Computed values

Crystal	Symmetry	Functional	Hill-averaged shear modulus G_H [GPa]	VRH Young's modulus [GPa]	Elastic tensor component C11 [GPa]	Elastic tensor component C12 [GPa]	Elastic tensor component C13 [GPa]	Elastic tensor component C33 [GPa]	experiment
berndtite (SnS₂)	P3̄m1	PET-OMAD-S+D3(BJ) (machine-learned potential)	25.97	65.15	130.5	40.17	22.74	39.42	C33 = 39 GPa (2H (also labelled 1T), trigonal berndtite, single crystal, 295 K, rho*v_L^2 from time-domain Brillouin scattering velocity)